Computed values

Task: estimate the BLYP result for Ga substituting for Sn in Sr2SnO4 (P42/ncm) (1 in 4).
Answer: calculated maximum bandgap in the neighbourhood of the Fermi energy 2.942 eV and calculated ε(lowest unoccupied) − ε(highest occupied) 0.000 eV
Experiment gives undoped Sr2SnO4 (Cmce) an optical gap of 4.6 eV (roughly, at an unstated temperature, by optical absorption).